Simulation summary

- ordered Hf0.5Zr0.25Ti0.25O2 (Pm, no. 6), +1.6% uniaxial strain parallel to [010]: PET-MAD-S 1.6 (machine-learned potential) strain energy 1.780 meV per atom, uniaxial normal stress (compression negative) 3.165 GPa
- L12-ordered Fe3Pt, biaxially strained by +1.2% in the (001) plane: WC density of states N(E) averaged over approximately EF ± 0.2 eV 1.088 states/eV per atom, Fermi velocity averaged over the Fermi surface 3.218 10⁵ m/s, electron spin polarization in an energy window around EF -53.41 %, maximum spin magnetic moment on a single atom 2.729 μB; vs expt.: unstrained Fe3Pt (Pm-3m): ordered moment = 2.7 μB (for Fe)
- YGa2Al3N6 (yttrium gallium aluminum nitride) (P3m1, no. 156), biaxially strained by +3% in the (11-20) plane: PW91 calculated energy band gap 1.75 eV
- ordered Sc0.5Al0.5BN2 (Pm, no. 6), fixed GaAlB2N4 cell: DFT-LDA calculated minimum direct energy gap 2.868 eV
- 39R-SiC: GGA-PBEsol mean atomic volume 10.4 A^3/atom; vs expt.: SiC (P3m1): volume = 10.34 Å³/atom (diffraction)
- NbVN2 (niobium vanadium nitride) (P-6m2, no. 187): GGA-PBE mean atomic volume 9.8 A^3/atom
- CdZnV2O7 (cadmium zinc vanadium oxide) (C2, no. 5), (001) biaxial strain, ε∥ = +2.25%, ε⊥ = 0: GGA-PBE calculated energy band gap 2.35 eV
- intermetallic TiRuIrAl (P4mm, no. 99), biaxially strained by +3.6% in the (110) plane: MACE-MPA-0 (machine-learned potential) (remark: without LO-TO splitting) highest-frequency Γ mode without LO–TO splitting 320 cm^-1
- AlBiFe2O6 (aluminum bismuth iron oxide) (R3, no. 146), -0.75% uniaxial strain parallel to [0001]: GGA-PBEsol magnetic moment 0.00 μB per atom
- ordered KCl0.5Br0.5 (P4/mmm, no. 123), under 3 GPa: RPBE directional harmonic mean hole mass ⟨1/mh*⟩⁻¹ 1.465 mₑ
- InS (indium sulfide), 2D form, ΔL/L0 = +3.2% along the in-plane direction orthogonal to a shortest lattice vector, other dimensions clamped: HSE06+D3(BJ)-ATM calculated energy band gap 2.53 eV
- HfWN2 (hafnium tungsten nitride) (Pmm2, no. 25): RPBE (remark: doubtful: it includes the strain energy of another functional's geometry) relative energy vs. the P-6m2 ordering with 25% heteroatomic pairs -64.16 meV per atom